- TiGeO4 in P2_1/c, No. 14, under uniaxial strain of -1.5% in the [100] direction: PBEsol volume 9.9 Å³/atom
- Ba2ZrHfO6 in P4/mmm, No. 123, starting from the P4mm structure: PBE energy relative to the P4/mmm structure -0.22 meV/atom
- Co3Ni4Cu3 in P3m1, No. 156, under biaxial strain of -1% in the (0001) plane: MACE-MPA-0 (machine-learned potential) volume 11.0 Å³/atom
- NaBr in Pm-3m: PET-MAD-S 1.6 (machine-learned potential) energy of formation -1.75 eV/atom; vs experiment: NaBr (Fm-3m): formation enthalpy -361 kJ/mol (compiled standard enthalpy)
- YSc2In2N5 in Imm2, +2% biaxial strain in the (001) plane, other dimensions held: LDA energy relative to the unstrained cell 13.88 meV/atom, mean in-plane stress, positive in tension 8.821 GPa
- AuCu3-type LuGa3: rev-vdW-DF2 volume 18.3 Å³/atom; vs experiment: volume 18.11 Å³/atom (diffraction)
- Ca2PbSnO6 in I4/m, at 6 GPa: PBE+D3 volume 13.1 Å³/atom
- hexagonal H2CdO2, under uniaxial strain of -0.5% in the [0001] direction: MACE-MPA-0+D3(BJ) (machine-learned potential) volume 10.1 Å³/atom; vs experiment: unstrained H2CdO2 (Cm): volume 9.85 Å³/atom (diffraction)
- CdCl2-type CdBr2 in R-3m: rev-vdW-DF2 shear modulus (Hill average) 9.78 GPa, Young's modulus (Hill average) 25.27 GPa, elastic constant C11 47.43 GPa, elastic constant C12 17.72 GPa, elastic constant C13 10.45 GPa
- rock-salt silver chloride: PET-OMAD-S (machine-learned potential) shear modulus (Hill average) 7.98 GPa, Young's modulus (Hill average) 22.80 GPa, elastic constant C11 75.25 GPa, elastic constant C12 42.50 GPa, elastic constant C44 4.71 GPa, Poisson's ratio (Hill average) 0.429; vs experiment: shear modulus 7.1 GPa, Young's modulus 20 GPa, C11 60.1 GPa (single crystal, 293 K, ultrasonic), C12 36.2 GPa (NaCl type, single crystal, 298 K), C44 6.3 GPa (NaCl type, single crystal, 298 K), Poisson's ratio 0.4 (face centered cubic)
- KLaSn2O6 in Pmm2: PBE elastic Debye temperature 493.2 K
- Li2InV in P63/mmc, at 2 GPa: MACE-MPA-0 (machine-learned potential) volume 19.3 Å³/atom
- RhCuAl4 in Cmmm, No. 65, under 15 GPa pressure: r2SCAN volume 14.8 Å³/atom
- SC16 gallium arsenide in Pa-3, No. 205: PET-OMAD-S (machine-learned potential) volume 20.9 Å³/atom; vs experiment: GaAs (F-43m): volume 22.59 Å³/atom (diffraction)
- Nb2O5 (niobium pentoxide) in Pmmn, No. 59: PBE volume 14.5 Å³/atom; vs experiment: Nb2O5 (C2/c): volume 11.91 Å³/atom (diffraction)
- CoAg2Al3 in P3m1, No. 156, FM state: WC (remark: doubtful: it includes the strain energy of another functional's geometry) energy of formation 0.00 eV/atom
- ZrPt in Pm-3m: PBEsol (remark: without LO-TO splitting) top optical phonon 127 cm-1
- LiBeBi in P6_3/mmc, No. 194: PBE energy of formation 0.02 eV/atom
- BiSbSeTe2, 2D sheet: PBE calculated smallest direct gap 1.045 eV
- hexagonal cadmium sulfide: PBE calculated smallest direct gap 1.089 eV; vs experiment: band gap 2.42 eV (hexagonal)
- spinel cadmium gallate in Fd-3m, No. 227, ε_biax = +1% in the (001) plane, all other strains zero: PBEsol lowest optical phonon at the zone centre (negative if imaginary) 126.1 cm⁻¹, mean electronic relative permittivity 4.680, long-wavelength refractive index (mean over directions) 2.163
- NbMoN2 in Pmm2, No. 25, under biaxial strain of -1.2% in the (001) plane: PET-OMat-S (machine-learned potential) energy relative to the unstrained cell 6.902 meV/atom, mean in-plane stress, positive in tension -8.754 GPa
- ZnIn2GeO6 in P-6m2, No. 187: r2SCAN volume 12.0 Å³/atom
- RuNiGe2 in P4/mmm, +3% biaxial strain in the (001) plane: SevenNet-0 (machine-learned potential) (remark: without LO-TO splitting) top optical phonon 201 cm-1
- GeS2 (germanium disulfide), 2D sheet: WC electron affinity 4.15 eV
- VSiC2 in P3m1, +1.6% biaxial strain in the (0001) plane, other dimensions held: PBEsol mean distance to the nearest neighbour 1.916 Å, shortest distance from V to its first shell of neighbours 1.932 Å, longest distance from V to its first shell of neighbours 2.017 Å
- SnGeS2Se2, 2D sheet: MACE-MPA-0 (machine-learned potential) mean in-plane Young's modulus of the sheet 57.85 N/m
- MgFeCr4O8 in Imm2, No. 44, +1.5% uniaxial deformation along [100], cell otherwise fixed: PBEsol largest spin moment on one atom 3.545 μB
- NaAuRe2O8 in I-4, No. 82, with the lattice vectors of CuAuRe2O8: HSE06 calculated band gap 2.33 eV
- cubic perovskite PbSnO3 in Pm-3m: LDA density 9.436 g/cm³, mean distance to the nearest neighbour 2.186 Å, lattice constant a 4.037 Å, mean distance from the Pb site to its 12 nearest neighbours 2.855 Å; vs experiment: PbSnO3 (phase not stated): density 8.1 g/cm³
- TiSiC2 in P3m1, No. 156: PET-OMat-S+D3(BJ) (machine-learned potential) (remark: without LO-TO splitting) top optical phonon 845 cm-1
- CsCrP2Se7 in C2, No. 5, under uniaxial strain of -0.5% in the [100] direction: MACE-MPA-0 (machine-learned potential) volume 31.3 Å³/atom